Within BLYP, a (110) film of CoSi2 (about 8 Å thick, with Fe for the outermost Si) is found to have a total magnetic moment per atom of 1.01 μB/atom.
Within GGA-PBE, a neutral Al-on-Sb antisite in Al3AsSb2 [Cm] (under -1% of biaxial strain in the (001) plane, 30-atom cell, from the pure elements) (remark: doubtful) is found to have a ΔEf of 2.37 eV.
Within GGA-PBEsol, a (110) slab of bronze-phase titanium dioxide (10.7 Å slab) is found to have a conduction band minimum below the vacuum level of 4.58 eV. In experiments on TiO2 (phase not stated), the electron affinity is 4.8 eV (single crystal, (110) face, derived from measured work function minus bulk Fermi level depth, UPS and conductivity).
A (001) slab of B1 indium phosphide (16.4 Å slab) was studied in vdW-DF-cx, where its average DOS within approximately ±0.2 eV of the Fermi level equals 0.580 states/eV per atom.
Within GGA-PBE, a neutral Al vacancy defect (site 2 of 4) in TiTaAl4 [Amm2] (36-atom supercell) is found to have a mean outward relaxation of the nearest neighbours around the defect of -0.036 Å and a maximum displacement of a host atom from its unrelaxed position of 0.109 Å.
Within HSE06@PBE, Ge2SSe [Pmc21] is found to have a computed smallest direct gap of 1.720 eV. As measured, Ge2SSe (alloy, Pnma) has a smallest direct gap of 1.38 eV (polarised absorption and photoreflectance).
Substitutional C on the N site (site 4 of 4) in Hf2Ti5N7 [C2/m] (dopant: C, 14.3%) was studied in GGA-PBEsol, where its average DOS within approximately ±0.4 eV of the Fermi level equals 0.367 states/eV per atom.
Within SCAN, a (001) slab of clausthalite (lead selenide) (9.3 Å slab) is found to have a computed smallest direct gap of 0.981 eV. As measured, bulk PbSe (rocksalt, Fm-3m) has a smallest direct gap of 0.29 eV (300 K).